Computed values

* Ba₂AlTaO₆ (P4/mmm, no. 123): DFT-PBE volumetric mass density 7.303 g/cm3, mean distance to the closest neighbouring atom 2.148 Å, lattice parameter along the a axis 4.032 Å, cell length c 8.090 Å, mean Al-site bond distance (CN = 6) 2.029 Å
* ordered Mg₀.₅Zn₀.₅O (Ima2, no. 46), +2.25% [010] uniaxial strain, lateral dimensions fixed: DFT-PBEsol mean distance to the closest neighbouring atom 1.984 Å, minimum first-shell distance around O 1.975 Å, longest center-to-vertex distance in the O coordination polyhedron 2.007 Å
* Sn4PbGe5 (R3m): GFN1-xTB (tight binding) compression modulus 58 GPa
* SrPbSn₂O₆ (P4/mmm, no. 123): DFT (r2SCAN) ΔHf -2.00 eV atom⁻¹
* ordered CuIn₀.₅Ga₀.₅O₂ (Pmma, no. 51): SevenNet-0+D3(BJ) (machine-learned potential) G_VRH 36.10 GPa, Hill Young's modulus EH 99.92 GPa, Poisson's ratio (Voigt–Reuss–Hill average) 0.384, longitudinal wave velocity of the polycrystalline aggregate 5.553 km s⁻¹, transverse sound velocity vt of the polycrystalline aggregate 2.412 km s⁻¹, θD from elastic constants 348.9 K
* ordered In₀.₅Ga₀.₅Sb (Pmmn, no. 59), under 8 GPa: PET-MAD-S 1.6 (machine-learned potential) volume per atom 23.2 Å^3/atom
* Li₂AuSn (F-43m, no. 216), +2.4% (111) biaxial strain, out-of-plane dimension fixed: revTPSS electronic DOS in a window of about ±0.2 eV centered on the Fermi energy 0.262 states/eV per atom, mean Fermi velocity ⟨vF⟩ 10.27 10⁵ m/s
* ordered Ga₀.₅Al₀.₅Sb (P3m1, no. 156): DFT-PBEsol ΔHf -0.12 eV atom⁻¹
* ordered Hf₀.₅Ti₀.₂₅Zr₀.₂₅O₂ (P2/m, no. 10): DFT-PBE mean Zr-site bond distance (CN = 6) 2.106 Å
* trigonal Se: PET-MAD-S 1.6+D3(BJ) (machine-learned potential) compression modulus 13 GPa [experimental value: bulk modulus = 8.3 GPa (298 K)]
* rock-salt MgSe (Fm-3m): WC calculated band gap 1.81 eV [experimental value: MgSe (zincblende, F-43m): band gap = 4.0 eV]
* TiMoN₂ (P-6m2, no. 187), under 4 GPa: DFT-PBEsol (remark: without LO-TO splitting) ω_max(Γ) 636 cm^-1
* Cs2O (R-3m), -2% biaxial strain in the (0001) plane: DFT (LDA) E_strain 2.968 meV atom⁻¹, average in-plane stress (tensile positive) -0.835 GPa
* PdSi (Pmmn, no. 59), under 8 GPa: DFT-PBE lattice parameter along the a axis 3.341 Å, lattice constant b 3.323 Å, cell length c 5.001 Å, volumetric mass density 8.046 g/cm3, mean distance to the closest neighbouring atom 2.452 Å, mean Pd-site bond distance (CN = 10) 2.660 Å [experimental value: PdSi (MnP type, Pnma) at ambient pressure: density = 7.76 g/cm³]
* alpha-Ta₅Si₃ (I4/mcm, no. 140), +1% (110) biaxial strain: DFT (r2SCAN) lattice parameter along the a axis 6.541 Å, cell length c 11.99 Å, volumetric mass density 12.81 g/cm3, mean distance to the closest neighbouring atom 2.565 Å, minimum first-shell distance around Ta 2.555 Å, longest center-to-vertex distance in the Ta coordination polyhedron 3.230 Å [experimental value: unstrained Ta5Si3 (I4/mcm): density = 13.06 g/cm³ (X-ray); unstrained Ta5Si3 (T2, tetragonal, I4/mcm): a = 6.513 Å]
* Hf₂MoNb₂N₅ (I4mm, no. 107): WC electronic DOS in a window of about ±0.2 eV centered on the Fermi energy 0.412 states/eV per atom
* Sr3O2S (P-3m1): DFT-PBEsol directionally averaged hole effective mass (harmonic mean) 0.728 m_0
* TiTaSe₄ (P-3m1, no. 164): r2SCAN+rVV10 calculated band gap 0.00 eV
* ZrNbTi₂Si₄ (Pmm2, no. 25): DFT-PBEsol lattice parameter along the a axis 3.641 Å, lattice constant b 7.585 Å, cell length c 4.446 Å, volumetric mass density 5.305 g/cm3, mean distance to the closest neighbouring atom 2.613 Å, minimum first-shell distance around Nb 2.596 Å
* WO3 (Pm-3m), +0.75% biaxial strain in the (110) plane: rVV10 volume per atom 14.4 Å^3/atom [experimental value: unstrained WO3 (P21/c): volume = 13.22 Å³/atom (diffraction)]
* Au₃InSb (P2/m, no. 10): DFT-PBEsol mean Sb-site bond distance (CN = 11) 3.115 Å
* PtCoSi4 (R-3m): DFT-PBE electronic DOS in a window of about ±0.2 eV centered on the Fermi energy 0.197 states/eV per atom
* ordered Ge₀.₂₅Si₀.₇₅ (P-4m2, no. 115), +3% (100) biaxial strain, out-of-plane dimension fixed: MACE-MPA-0 (machine-learned potential) E_strain 21.38 meV atom⁻¹, average in-plane stress (tensile positive) 5.082 GPa
* TaNiAl₂ (I4/mmm, no. 139): DFT-PBEsol lattice parameter along the a axis 3.851 Å, cell length c 7.803 Å, volumetric mass density 8.425 g/cm3, mean distance to the closest neighbouring atom 2.723 Å, minimum first-shell distance around Ni 2.723 Å, longest center-to-vertex distance in the Ni coordination polyhedron 2.741 Å
* Cs₄GaPCl₁₂ (R-3m, no. 166): DFT-PBEsol volume per atom 29.7 Å^3/atom
* ordered Si₂.₅Ge₀.₅N₄ (Pm, no. 6), -2.4% (100) biaxial strain, out-of-plane dimension fixed: DFT-PBEsol electron band mass 0.80 m_0
* ordered CdS₀.₅Se₀.₂₅Te₀.₂₅ (C2/m, no. 12): MACE-MPA-0 (machine-learned potential) G_VRH 22.58 GPa, Hill Young's modulus EH 59.29 GPa, Poisson's ratio (Voigt–Reuss–Hill average) 0.313, longitudinal wave velocity of the polycrystalline aggregate 3.611 km s⁻¹, transverse sound velocity vt of the polycrystalline aggregate 1.885 km s⁻¹, θD from elastic constants 219.1 K
* Fe₃AuC₂ (P6/mmm, no. 191): DFT-PBE largest atomic spin magnetic moment 1.540 μ_B
* Nb₂CAl MAX phase (P6₃/mmc, no. 194): DFT-PBEsol (remark: without LO-TO splitting) ω_max(Γ) 655 cm^-1
* LiTaO₃ (Amm2, no. 38): DFT-PBE volume per atom 12.6 Å^3/atom [experimental value: LiTaO3 (R3c): volume = 10.57 Å³/atom (293 K, diffraction)]
* wurtzite CuCl (P63mc), +1% uniaxial strain along [1-100]: DFT-PBE (remark: without LO-TO splitting) ω_max(Γ) 246 cm^-1 [experimental value: unstrained CuCl (F-43m): highest zone-centre phonon = 173 cm⁻¹ (single crystal, 80 K, Raman)]
* In2PAs (P-4m2): SevenNet-l3i5 (machine-learned potential) C44 31.73 GPa, Poisson's ratio (Voigt–Reuss–Hill average) 0.278, empirical-model Hv 4.017 GPa, longitudinal wave velocity of the polycrystalline aggregate 4.175 km s⁻¹, transverse sound velocity vt of the polycrystalline aggregate 2.314 km s⁻¹, θD from elastic constants 252.6 K